Computed values

## Y₂HfTiO₇ in Cm, #8
LDA+U results
remark: doubtful
average electron effective mass: 3.34 mₑ

## CdCl2-type cobalt chloride
rVV10 results
remark: without LO-TO splitting
top zone-centre optical mode: 248 cm⁻¹

## ScCu₃Ga₂O₆ in C2/m, #12
PBE+U results
calculated Eg^dir: 1.710 eV

## Janus SnSSe in P3m1, #156, under biaxial strain of -1% in the (0001) plane
GW (G₀W₀@PBE) results
remark: doubtful: the step to a band edge, which was taken from another method's bands, may not hold here
calculated band gap Eg: 1.34 eV
measured: SnSSe (alloy, P-3m1): band gap = 1.59 eV (nanostructure, diffuse reflectance)

## marcasite-type osmium diphosphide, uniaxial [010] strain of +1.6%
PBE results
calculated Eg^dir: 1.064 eV

## MoWO₅ in I4mm, #107
PBE results
heat of formation: -1.89 eV/atom

## MgCdS₂ in P3m1, #156, uniaxial [112̄0] strain of +1.5%
PBE results
energy difference ΔE with respect to the unstrained lattice: 0.791 meV/atom
uniaxial tensile stress (negative in compression): 0.754 GPa

## VSSe in P6₃mc, #186
PBE+D3(BJ) results
volume: 17.5 Å3/atom

## SnReS₄ in P3m1, #156
rev-vdW-DF2 results
volume: 20.5 Å3/atom

## SrCd₂As₂ in P3̄m1, #164
LDA results
volume: 23.9 Å3/atom

## PdCuSn8 in C222
PBEsol results
volume: 23.4 Å3/atom

## In₄GaPSb₄ in Cm, #8
MACE-MPA-0 (machine-learned potential) results
volume: 32.6 Å3/atom